Calculated properties

Q: What does DFT (PBE) give for Fe2Co2N [P4/mmm]?
A: The volume is 10.5 Å³/atom.

Q: What does r2SCAN meta-GGA give for rhombohedral HfMn3Rh4 [R-3m]?
A: The volume is 14.8 Å³/atom.

Task: estimate the DFT (PBE) result for tetragonal ZrSiO [P4/nmm].
Answer: volume 13.4 Å³/atom

Task: estimate the r2SCAN+rVV10 result for tetragonal CsLaTe4 [P4/nbm].
Answer: volume 39.1 Å³/atom

Q: What does r2SCAN+rVV10 give for orthorhombic TlBi2O4Br [Pba2]?
A: The volume is 17.9 Å³/atom.

Task: estimate the HSEsol result for orthorhombic CuSiB6 [Aea2].
Answer: volume 8.7 Å³/atom

Task: estimate the r2SCAN+U result for monoclinic Fe3W3O8 [C2].
Answer: volume 11.6 Å³/atom

Q: What does r2SCAN meta-GGA give for TaAl2 [P6/mmm]?
A: The volume is 16.0 Å³/atom.

Q: What does r2SCAN meta-GGA give for rhombohedral GaAlO3 [R-3]?
A: The volume is 9.1 Å³/atom.

Task: estimate the r2SCAN+rVV10 result for monoclinic KHSO5·H2O [C2/c].
Answer: volume 11.4 Å³/atom

Task: estimate the r2SCAN meta-GGA result for MnRh2Zn [Fm-3m].
Answer: volume 13.5 Å³/atom

Task: estimate the r2SCAN meta-GGA result for rhombohedral NiMo2O7 [R-3].
Answer: volume 17.8 Å³/atom

Task: estimate the r2SCAN+U result for trigonal CrPaTcO6 [P312].
Answer: volume 12.0 Å³/atom

Q: What does r2SCAN meta-GGA give for monoclinic Na3ScO2(N3)2 [C2/m]?
A: The volume is 12.1 Å³/atom.

Q: What does r2SCAN+rVV10 give for monoclinic Ti2Pt2BeSi [P2_1/m]?
A: The volume is 13.9 Å³/atom.

Q: What does HSE06 hybrid DFT give for KZrSe2 [R-3m]?
A: The volume is 25.2 Å³/atom.

Task: estimate the optB86b-vdW result for tetragonal TiTaSe [P4/nmm].
Answer: volume 18.3 Å³/atom

Q: What does vdW-DF-cx give for hexagonal calcium chloride hydroxide [P6_3mc]?
A: The volume is 15.6 Å³/atom.

Q: What does r2SCAN meta-GGA give for cubic TaRe3 [Pm-3m] (treated as non-magnetic)?
A: The volume is 15.5 Å³/atom.

Q: What does r2SCAN meta-GGA give for Ti3Ni3AlSi2 [P-62m]?
A: The volume is 13.3 Å³/atom.

Q: What does r2SCAN meta-GGA give for monoclinic GdSBr [P2_1/c]?
A: The volume is 26.8 Å³/atom.

Task: estimate the DFT (PBE) result for half-Heusler LiMgBi.
Answer: volume 26.5 Å³/atom

Q: What does HSE06+D3 give for rhombohedral CdHfBr6 [R3]?
A: The volume is 30.0 Å³/atom.

Q: What does DFT (PBE) give for tetragonal Cr3GeN [P-42_1m]?
A: The volume is 11.3 Å³/atom.
When it is measured, the volume is 11.59 Å³/atom (diffraction).

Q: What does r2SCAN meta-GGA give for cubic (NH4)2KMoF6 [Fm-3m]?
A: The volume is 10.5 Å³/atom.

Task: estimate the r2SCAN+rVV10 result for tetragonal sodium holmium tetrafluoride [P4/nbm].
Answer: volume 12.7 Å³/atom

Q: What does r2SCAN+rVV10 give for cubic Cs2AgAuCl6 [Fm-3m]?
A: The volume is 26.6 Å³/atom.
In the lab, it shows a volume of 28.53 Å³/atom (diffraction).

Task: estimate the r2SCAN meta-GGA result for YOs2 [Fd-3m].
Answer: volume 17.9 Å³/atom

Q: What does r2SCAN meta-GGA give for triclinic AgScS2 [P1] (treated as non-magnetic)?
A: The volume is 20.8 Å³/atom.

Q: What does DFT (PBE) give for Sc5MnSi2 [Cmcm]?
A: The volume is 19.7 Å³/atom.

Task: estimate the r2SCAN meta-GGA result for Ba3Pb2Al2O10 [P-3m1].
Answer: volume 17.5 Å³/atom

Task: estimate the r2SCAN meta-GGA result for cubic KYPdSn [F-43m].
Answer: volume 22.7 Å³/atom